{"compound": "Ba2 In1 Te5 Y1", "space_group": "Cmc21, no. 36", "method": "DFT (PBE)", "a-axis lattice constant [Å]": 4.575, "b [Å]": 20.555, "unit cell dimension c [Å]": 14.291, "experimental value": "a = 4.514, b = 20.087, c = 14.093 Å (153 K, diffraction, on the paper's own axes)"}
{"compound": "fluorite-type CoSi2", "method": "vdW-DF-cx", "a-axis lattice constant [Å]": 5.330, "experimental value": "a = 5.364 Å (cubic)"}
{"compound": "inverse spinel CuFe2O4", "space_group": "Imma, no. 74", "method": "r2SCAN+D4", "a-axis lattice constant [Å]": 5.796, "b [Å]": 5.725, "unit cell dimension c [Å]": 8.859}
{"compound": "Te2 W1", "space_group": "Pmn21, no. 31", "method": "LAK", "a-axis lattice constant [Å]": 3.547, "b [Å]": 6.376, "unit cell dimension c [Å]": 15.371, "experimental value": "a = 3.496, b = 6.282, c = 14.073 Å (orthorhombic Td, earlier experimental lattice parameter, on the paper's own axes)"}
{"compound": "Ga1 Sb1", "method": "revPBE", "a-axis lattice constant [Å]": 6.264, "experimental value": "a = 6.096 Å (zincblende, 298 K)"}
{"compound": "NdAlGe", "space_group": "I41md", "method": "DFT-LDA", "a-axis lattice constant [Å]": 4.173, "unit cell dimension c [Å]": 14.524, "experimental value": "a = 4.224, c = 14.624 Å (tetragonal LaPtSi type, 4.8 K, single crystal neutron diffraction)"}
{"compound": "natalyite (NaVSi2O6)", "method": "revPBE+D3", "a-axis lattice constant [Å]": 9.684, "b [Å]": 8.679, "unit cell dimension c [Å]": 5.270, "angle β between lattice vectors a and c [°]": 105.68, "experimental value": "a = 9.634, b = 8.741, c = 5.296 Å (on the paper's own axes)"}
{"compound": "spinel HgCr2Se4", "method": "HSEsol", "a-axis lattice constant [Å]": 10.700, "experimental value": "a = 10.753 Å (spinel, 298 K)"}
{"compound": "Gd1 Rh2 Si2", "space_group": "I4/mmm, no. 139", "method": "optB88-vdW", "a-axis lattice constant [Å]": 4.079, "unit cell dimension c [Å]": 10.041, "experimental value": "a = 4.042, c = 9.986 Å (ThCr2Si2-type tetragonal, powder X-ray diffraction)"}
{"compound": "Eu1 Ge1 K2 Se5", "space_group": "P21/c, no. 14", "method": "revPBE", "remark": "it relaxed far from the starting structure", "a-axis lattice constant [Å]": 12.102, "b [Å]": 10.355, "unit cell dimension c [Å]": 9.178, "angle β between lattice vectors a and c [°]": 90.25}
{"compound": "orthorhombic GdScO3", "method": "r2SCAN+D3", "a-axis lattice constant [Å]": 5.735, "b [Å]": 7.911, "unit cell dimension c [Å]": 5.462, "experimental value": "a = 5.745, b = 7.931, c = 5.481 Å (orthorhombic perovskite, Pnma setting, powder X-ray diffraction, on the paper's own axes)"}
{"compound": "P12 Pr1 Ru4", "space_group": "Im-3, no. 204", "method": "HSE06 hybrid DFT", "a-axis lattice constant [Å]": 8.028, "experimental value": "a = 8.052 Å (filled skutterudite)"}
{"compound": "V2AlC MAX phase", "space_group": "P63/mmc", "method": "DFT-LDA", "a-axis lattice constant [Å]": 2.857, "unit cell dimension c [Å]": 12.895, "experimental value": "a = 2.911, c = 13.101 Å (single crystal, single-crystal X-ray diffraction)"}
{"compound": "niggliite (PtSn)", "method": "HSE06+D3", "a-axis lattice constant [Å]": 4.064, "unit cell dimension c [Å]": 5.410, "experimental value": "a = 4.103, c = 5.428 Å (NiAs type)"}
{"compound": "pyrophanite (MnTiO3)", "space_group": "R-3", "method": "revTPSS", "a-axis lattice constant [Å]": 5.118, "unit cell dimension c [Å]": 14.189, "experimental value": "a = 5.126 Å (ilmenite)"}
{"compound": "NaCl-type ThC", "method": "r2SCANh", "a-axis lattice constant [Å]": 5.368, "experimental value": "a = 5.338 Å (NaCl type)"}
{"compound": "Ga4SnS7", "space_group": "Pc", "method": "revPBE", "a-axis lattice constant [Å]": 7.483, "b [Å]": 6.610, "unit cell dimension c [Å]": 12.870, "angle β between lattice vectors a and c [°]": 105.39, "experimental value": "a = 7.269, b = 6.361, c = 12.408 Å (293 K, X-ray diffraction, on the paper's own axes)"}
{"compound": "In1 La4 S9 Sb1", "space_group": "P41212, no. 92", "method": "DFT (PBE)", "a-axis lattice constant [Å]": 10.388, "unit cell dimension c [Å]": 28.449, "experimental value": "a = 10.273, c = 28.312 Å (293 K, diffraction)"}
{"compound": "half-Heusler ZrNiSn", "space_group": "F-43m", "method": "BEEF-vdW", "a-axis lattice constant [Å]": 6.177, "experimental value": "a = 6.113 Å (high-resolution synchrotron powder diffraction)"}
{"compound": "millerite (NiS)", "method": "DFT-LDA", "a-axis lattice constant [Å]": 9.311, "unit cell dimension c [Å]": 3.072, "experimental value": "a = 9.616, c = 3.152 Å (millerite)"}
{"compound": "Ba1 Ho2 O5 Zn1", "space_group": "Pnma, no. 62", "method": "DFT-LDA", "a-axis lattice constant [Å]": 12.071, "b [Å]": 5.591, "unit cell dimension c [Å]": 6.908, "experimental value": "a = 12.342, b = 5.712, c = 7.071 Å (diffraction, on the paper's own axes)"}
{"compound": "skutterudite CeFe4P12", "method": "PBE0", "a-axis lattice constant [Å]": 7.724, "experimental value": "a = 7.791 Å (single crystal, 300 K, synchrotron X-ray azimuthal scan)"}
{"compound": "sillenite-type Bi12GeO20", "method": "B3LYP", "a-axis lattice constant [Å]": 10.396, "experimental value": "a = 10.146 Å (body-centred cubic)"}
{"compound": "Al1 Ge1 Na1", "space_group": "P4/nmm, no. 129", "method": "r2SCAN meta-GGA", "a-axis lattice constant [Å]": 4.143, "unit cell dimension c [Å]": 7.335, "experimental value": "a = 4.163, c = 7.415 Å (anti-PbFCl type, tetragonal, XRD)"}